Simulation summary

tetragonal Hf5Co4Pd(110) slab in P4/mmm, 8.8 Å film by vdW-DF2 (remark: doubtful) => work function Φ 3.61 eV
monoclinic Sc5Co2(110) slab in C2/c, 10.8 Å film by BEEF-vdW (remark: doubtful: it includes the strain energy of another functional's geometry) => surface energy γ 1.43 J/m²
rhombohedral In2ZrI6 in R-3, isolated sheet, 2 layers by DFT-r2SCAN => electron affinity (EA) 4.16 eV
rhombohedral U2SO3Cl4 in R3m by MACE-MPA-0+D3(BJ) (machine-learned potential) => K_0 29 GPa
tetragonal Nb4Mo5 in I4/mmm, Hf-for-Nb substitution (HfNb), 1 in 12 by DFT-HSE06 => mean density of states in a window of roughly ±0.4 eV centred on E_F 0.519 states/eV per atom
Cu3Si, (0001) film, about 8 Å thick, with Au for the outermost Cu by DFT-r2SCAN => theoretical bandgap 0.00 eV
tetragonal Mg2RuPt9 in P4/mmm, Au-for-Pt substitution (AuPt) (site 3 of 4), 1 in 18 by DFT-HSE06 => mean density of states in a window of roughly ±0.4 eV centred on E_F 0.581 states/eV per atom
orthorhombic Ag2Cu3Al8(110) slab in Cmmm, 13.7 Å film by AM05 => mean density of states in a window of roughly ±0.2 eV centred on E_F 0.327 states/eV per atom
tetragonal HgBa2CuO4 in P4/mmm by DFT-r2SCAN => a 3.886 angstrom, c lattice constant 9.663 angstrom, crystallographic density D_x 6.859 g/cm³, average nearest-neighbor distance 2.156 angstrom, Hg–neighbour distance averaged over the 2 closest atoms 1.997 angstrom [measured: a = 3.883 Å (Hg-1201)]
Mg2Hf2Ti in I4/mmm, (110) surface, 8.5 Å film by mBEEF => work function Φ 3.76 eV
orthorhombic BaPtZn4 in Pmma by optPBE-vdW => mean density of states in a window of roughly ±0.4 eV centred on E_F 0.466 states/eV per atom
trigonal NaLiSiH6 in P312, neutral missing Li atom (VLi), 72-atom cell by DFT-r2SCAN => mean radial shift ⟨Δr⟩ of the defect's first neighbours (negative if inward) 0.016 angstrom, largest atomic shift in the host crystal 0.091 angstrom
rutile GeO2 in P42/mnm, Ta substituting for Ge, 1 in 8 by r2SCAN+D3(BJ)-ATM (remark: doubtful: differences from other cells or methods may come from unequal k-meshes, smearings or other settings) => largest local spin magnetic moment μ_spin 0.419 Bohr magnetons
hexagonal Mg3La3Pt2Pd(10-10) slab in P-62m, 13.2 Å film by PET-MAD-S 1.6 (machine-learned potential) => surface energy γ 1.05 J/m²
rhombohedral RbTlI2 in R3m, Hg-for-Tl substitution (HgTl), 1 in 7 by PET-OMat-S (machine-learned potential) => substitution energy E_sub 1.58 eV
orthorhombic MoRuAl4(100) slab in Cmmm, 9.0 Å film by DFT-PBEsol => surface energy γ 1.77 J/m²
hexagonal Sc3FeGa3Sn2 in P-62m by DFT-PBEsol => volume 18.6 A^3/atom
AsP3, Te-for-As substitution (TeAs) in a sheet, 1 in 12 by HSE12s => theoretical widest DOS gap near the Fermi level E_F 1.314 eV, theoretical gap between the highest occupied and lowest unoccupied levels 1.314 eV, net μ_spin per cell 1 Bohr magnetons, largest local spin magnetic moment μ_spin 0.352 Bohr magnetons
orthorhombic Cd7ZnS8 in Imm2, neutral missing Cd atom (VCd) (site 3 of 4), 32-atom cell by DFT-HSE06 => theoretical widest DOS gap near the Fermi level E_F 1.193 eV, theoretical gap between the highest occupied and lowest unoccupied levels 0.000 eV
2H-VSe2, neutral interstitial H (H_i), 24-atom cell, V-rich by rVV10 => defect formation enthalpy ΔH_f -0.01 eV
cubic HfNb2Mo in F-43m, Ta-for-Hf substitution (TaHf), 1 in 8 by r2SCAN+SOC => mean density of states in a window of roughly ±0.4 eV centred on E_F 1.316 states/eV per atom
monoclinic Ag2CdP2S6 in C2/c, isolated sheet, 1 layer by HSE03 => theoretical min. direct gap 2.969 eV [measured: bulk Ag2CdP2S6 (C2/c): band gap = 2.49 eV (298 K, diffuse reflectance)]
orthorhombic Au7InSn2Sb2 in Fmmm, Ag-for-Au substitution (AgAu) (6-fold site), 1 in 14 by rev-vdW-DF2 (remark: doubtful: it includes the strain energy of another functional's geometry) => substitution energy E_sub 0.44 eV
hexagonal Zr3PtNi2Zn3(10-10) slab in P-62m, 12.0 Å film by HISS => mean density of states in a window of roughly ±0.2 eV centred on E_F 0.531 states/eV per atom